alpha-Zn2V2O7: calculated and measured properties

### Static dielectric constant
| source | value | notes |
|---|---|---|
| DFT (r2SCAN) | 9.429 | calculated |
| DFT-PBEsol | 9.893 | calculated |
| hybrid DFT (HSE06) | 9.5 | calculated |
| measured | 9.67 | polycrystal, microwave dielectric measurement |

### Bulk modulus
| source | value | notes |
|---|---|---|
| r²SCAN+rVV10 | 61 GPa | calculated |
| DFT (r2SCAN) | 62 GPa | calculated |
| hybrid DFT (HSE06) | 69 GPa | calculated |
| r²SCAN+D4 | 62 GPa | calculated |
| measured | 58 GPa | powder, synchrotron XRD under pressure |